Computed values

tetragonal Tl₂CdSnSe₄ (space group I4̄2m) was studied in OFR2, where its lattice parameter a equals 8.016 angstrom and its lattice constant c equals 6.858 angstrom. In the lab, Tl2CdSnSe4 (I-42m) shows a = 8.048, c = 6.857 Å (X-ray diffraction).